DFT results

compound; symmetry; case; method; remark; result; experiment
ordered TiRh2Si0.5Ge0.5; Cmmm, #65; -; PBEsol; doubtful: it relaxed to a cell whose proportions differ from the given one's by over 8%; bulk modulus 234 GPa; -
Hf2Nb2Zn; I4/mmm; -; r2SCAN; -; resistivity at 300 K 38.0 μΩ cm; -
Ti3MoSi2; Cmmm, #65; -; SevenNet-l3i5 (machine-learned potential); -; "shear modulus (Hill average) 37.43 GPa; Young's modulus (Hill average) 103.1 GPa; Poisson's ratio (Hill average) 0.377; longitudinal speed of sound in a polycrystal 5.907 km/s; transverse speed of sound in a polycrystal 2.627 km/s; elastic Debye temperature 357.2 K"; -
w-InN; -; under uniaxial strain of +3% in the [1-100] direction; GFN1-xTB (tight binding); -; "energy relative to the unstrained cell 4.040 meV/atom; uniaxial stress, positive in tension 2.500 GPa"; -
hexagonal Pd2Ge; P-62m; -3% biaxial strain in the (0001) plane; HSE12s; -; computed band gap 0.00 eV; -
InB4Sb5; Imm2, #44; -; PBEsol; -; energy of formation 0.42 eV per atom; -
ScSb3SeTe5; Pm, #6; -; B1WC; -; computed smallest direct gap 1.078 eV; -
wurtzite ZnSe; P63mc; -; PBEsol; -; highest zone-centre vibration of the computed cell 225.1 cm⁻¹; -
Lu2HfO5; C2/c, #15; -; HSE06; -; mean distance from the Hf site to its 6 nearest neighbours 2.099 Å; -
SrCa2As2; P-3m1; -; PET-OMat-S+D3(BJ) (machine-learned potential); -; "lowest optical phonon at the zone centre (negative if imaginary) 98.54 cm⁻¹; mean lattice thermal conductivity at 300 K 3.182 W/(m K); lattice thermal conductivity across the c axis at 300 K 3.008 W/(m K); lattice thermal conductivity along the c axis at 300 K 3.529 W/(m K); mean lattice thermal conductivity at 300 K with a single isotope of each element 3.193 W/(m K)"; -
SrTiN2; P4/nmm, #129; -; DD-RSH-CAM; -; computed band gap 2.15 eV; band gap = 1.63 eV (polycrystal, optical absorption edge)
TiAu2Zn; I4/mmm, #139; constrained to the TiPd2Zn lattice; r²SCAN-L; -; "density of states within about 0.2 eV of the Fermi level 0.681 states/eV per atom; mean Fermi velocity 3.378 10⁵ m/s"; -
HfNi5; F-43m, #216; -; r2SCAN; doubtful: the cells may be in different spin or electronic states, so their differences needn't come from the stated change; density of states within about 0.2 eV of the Fermi level 0.767 states/eV per atom; -
ordered Cs0.5Na0.5I; P4/nmm, #129; -; MS0; -; energy of formation -1.60 eV per atom; -
Ag2SiS3; Cc; -1% uniaxial strain along [010]; r2SCAN; -; "lattice constant a 6.642 Å; lattice constant b 12.22 Å; lattice constant c 6.458 Å; density 4.450 g/cm³; mean distance to the nearest neighbour 2.243 Å; shortest distance from Ag to its first shell of neighbours 2.507 Å"; unstrained Ag2SiS3 (monoclinic, P21/c): density = 4.3988 g/cm³ (calculated from X-ray cell)
AlNbO4; Cmmm, #65; -; LDA; -; computed smallest direct gap 1.418 eV; -
NaCd2GaSe2S2; Fmm2, #42; -; r²SCAN+D3(BJ); -; mean electron mass 0.18 electron masses; -
CaRh3SiGe; P-6m2; -; PET-MAD-S 1.6 (machine-learned potential); -; lowest optical phonon at the zone centre (negative if imaginary) 95.00 cm⁻¹; -
Y2ZnAl3; P3m1, #156; -; PBEsol; -; bulk modulus 79 GPa; -
LaGaIn2O6; R-3, #148; -; GW (G₀W₀@r²SCAN); -; computed band gap 4.23 eV; -
Tl2ICl; Amm2; -0.5% biaxial strain in the (001) plane; RS-DDH; -; computed band gap 2.53 eV; -
KSrHgAs; F-43m, #216; -; PET-MAD-S 1.6 (machine-learned potential); -; energy of formation -0.71 eV per atom; -
YRh2Sn; I4/mmm, #139; +3% shear, axes [110] and [001]; PET-OMAD-S (machine-learned potential); without LO-TO splitting; top optical phonon 210 cm⁻¹; -
IrRh2Pt; I-4m2, #119; -; HSE06; -; computed band gap 0.00 eV; -